{"formula": "ordered Ge2.5Si0.5N4", "sg": "F-43m", "case": "-1.5% biaxial strain in the (111) plane", "xc": "HSE12s", "computed band gap [eV]": 3.46}
{"formula": "CdNa2Se2", "sg": "P3m1", "xc": "HSE", "computed band gap [eV]": 1.49}
{"formula": "GeSn6C", "sg": "P3m1", "case": "+2.4% biaxial strain in the (0001) plane", "xc": "HSE", "computed band gap [eV]": 0.00}
{"formula": "Ga7PSb6", "sg": "I-4m2", "case": "on the lattice of Al7PSb6", "xc": "HSEsol", "computed band gap [eV]": 0.59}
{"formula": "AlFe2Zr2", "sg": "Immm", "case": "-1.5% uniaxial strain along [100]", "xc": "r²SCAN", "computed band gap [eV]": 0.00}
{"formula": "Cd3SbCl3", "sg": "Pm", "xc": "DD-PBE0", "computed band gap [eV]": 1.85}
{"formula": "WSnCu6Se8", "sg": "F-43m", "xc": "LDA", "remark": "doubtful: the gap is so narrow that the bands may be crossed or inverted", "computed band gap [eV]": 0.04}
{"formula": "ordered W0.5Mo0.5Si2", "sg": "P4/mmm", "xc": "r²SCAN", "computed band gap [eV]": 0.00}
{"formula": "CdSr2P2", "sg": "P3m1", "xc": "HSE", "computed band gap [eV]": 0.79}
{"formula": "Al2Cu3Ag2", "sg": "C2/m", "case": "-3% uniaxial strain along [001]", "xc": "r²SCAN-L", "computed band gap [eV]": 0.00}
{"formula": "Zn2Cd2S3Te", "sg": "P3m1", "case": "on the lattice of Mg2Zn2S3Te", "xc": "TASK", "computed band gap [eV]": 0.94}
{"formula": "AlGaIn2P4", "sg": "P3m1", "xc": "SCAN", "computed band gap [eV]": 1.08, "observed": "Al0.25Ga0.25In0.5P (alloy, F-43m): band gap = 2.25 eV (disordered alloy, at direct-indirect crossover composition)"}
{"formula": "Bi2RbTlS4", "sg": "C2", "xc": "optB86b-vdW", "computed band gap [eV]": 1.10}
{"formula": "Ti2Ba3O7", "sg": "Fmm2", "case": "at 7.5 GPa", "xc": "HSE", "computed band gap [eV]": 3.42}
{"formula": "Si7C", "sg": "Amm2", "xc": "HSE", "computed band gap [eV]": 0.00}
{"formula": "HfSe2Br2", "sg": "C2/m", "xc": "HSE03+SOC", "computed band gap [eV]": 1.88}
{"formula": "IrCoLuGe2", "sg": "I-4m2", "case": "+1.5% biaxial strain in the (001) plane", "xc": "HSE", "computed band gap [eV]": 0.00}
{"formula": "TaLuO4", "sg": "I4_1/a", "xc": "mTASK", "computed band gap [eV]": 5.71}
{"formula": "Pb7S2SeTe4", "sg": "R3m", "xc": "r²SCANh", "computed band gap [eV]": 1.12}
{"formula": "Ga2MgS4", "sg": "P-42m", "xc": "PBEsol+D3", "computed band gap [eV]": 2.15}
{"formula": "Al2B2P3As", "sg": "P3m1", "case": "+3% shear strain between [0001] and [11-20]", "xc": "HSE", "computed band gap [eV]": 0.65}
{"formula": "Ca6Se3O2", "sg": "C2/m", "case": "+0.5% biaxial strain in the (001) plane", "xc": "HSE", "computed band gap [eV]": 0.69}
{"formula": "TiO2(B)", "sg": "C2/m", "case": "+1.5% uniaxial strain along [001]", "xc": "HISS", "computed band gap [eV]": 5.11, "observed": "TiO2 (TiO2 (B), C2/m): band gap = 3.0 eV (n-type)"}
{"formula": "Tl2MoNaF6", "sg": "Fm-3m", "case": "-1% biaxial strain in the (111) plane", "xc": "LDA", "computed band gap [eV]": 0.42}
{"formula": "TiGeO4", "sg": "I-4m2", "case": "-3.6% biaxial strain in the (110) plane", "xc": "HSE", "computed band gap [eV]": 4.03}
{"formula": "Hf3SiO8", "sg": "I-42m", "xc": "DD-RSH-CAM", "computed band gap [eV]": 7.51}
{"formula": "GaAgCl3Br", "sg": "P1", "xc": "evGW0@r²SCAN", "computed band gap [eV]": 6.07}
{"formula": "WV4", "sg": "I4/m", "xc": "r²SCAN", "computed band gap [eV]": 0.00}
{"formula": "BaZrN2", "sg": "I-42d", "xc": "HSE", "computed band gap [eV]": 3.16, "observed": "BaZrN2 (P4/nmm): band gap = 1.97 eV (polycrystal, optical absorption edge)"}
{"formula": "AlLaTe2", "sg": "Pm", "case": "-3.6% uniaxial strain along [001], other dimensions held", "xc": "SCAN0", "computed band gap [eV]": 1.46}
{"formula": "Ga3CuY2", "sg": "Cm", "xc": "r²SCAN", "remark": "doubtful", "computed band gap [eV]": 0.00}
{"formula": "RuVMoC", "sg": "P-3m1", "xc": "r²SCAN+SOC", "computed band gap [eV]": 0.00}